First-principles data

Compound	Space group	Case	Functional	Calculated band gap [eV]	measured
monoclinic BiLuLi2Te4	P2/m	-	AM05	1.29	-
trigonal Zn3SSe2	P3m1	-	r2SCAN meta-GGA	1.97	-
Sc4GaAl3N8	R3m	on the lattice of Sc4InAl3N8	HSE06 hybrid DFT	1.32	-
cubic TlPtTa	F-43m	-	DFT (PBEsol)	1.00	-
CoPdNi4	P2/m	-	r²SCAN+rVV10	0.00	-
stannite copper cadmium germanium sulfide	-	-	PBE0	2.25	Cu2CdGeS4 (orthorhombic wurtzite-like, Pmn21): band gap 2.05 eV (quoted from earlier experiment)
monoclinic ZnCd3S3Te	Pm	+1% biaxial strain in the (010) plane, other dimensions held	DFT-LDA	0.54	-
hexagonal Al2CuAgTi2	P-6m2	-	HSE06 hybrid DFT	0.00	-
tetragonal In2ZnLaMg	I4mm	-	HSE06 hybrid DFT	0.00	-
triclinic InScRb2I2Br4	P-1	-	HSE06 hybrid DFT	3.06	-
tetragonal AuY2O2	I4/mmm	-	r²SCAN+D3(BJ)	0.00	-
rhombohedral barium fluorogermanate (BaGeF6)	R-3m	on the lattice of BaSiF6	r2SCAN meta-GGA	7.12	-
tetragonal LiRbSe	P4/nmm	-	mBEEF	3.30	-
Ag2HSeI	P21/m	-	DFT-LDA	0.29	-
monoclinic Cd2Si2PSbAs2	C2	+2% uniaxial strain along [010], other dimensions held	r²SCAN+D4+SOC	0.84	-
rhombohedral ZnSnSe2	R3m	at 1 GPa	HSE06 hybrid DFT	0.87	-
trigonal GaIn2N3	P-3m1	at 10 GPa	HSE06 hybrid DFT	1.91	-
SnPS3	R-3	-2% uniaxial strain along [11-20]	optB86b-vdW	1.45	-
monoclinic Al4NbTaHf6	C2/m	-	HSEsol	0.00	-
cubic In2Ni	Fm-3m	+1% biaxial strain in the (001) plane	r²SCAN+rVV10	0.00	-
rhombohedral barium metatitanate	R3m	-	r2SCAN meta-GGA	2.88	BaTiO3 (perovskite, P4mm): band gap 3.3 eV (approximate)
chalcopyrite CuGaTe2	I-42d	-	PBEsol+U	0.66	band gap 1.24 eV (300 K, p-type)
trigonal Sn3Hf2S10	P-3m1	+3.6% shear strain between [11-20] and [0001]	HSE06+D3(BJ)	1.92	-
tetragonal Al2Ba2O5	I-42m	-	HSE06 hybrid DFT	4.37	-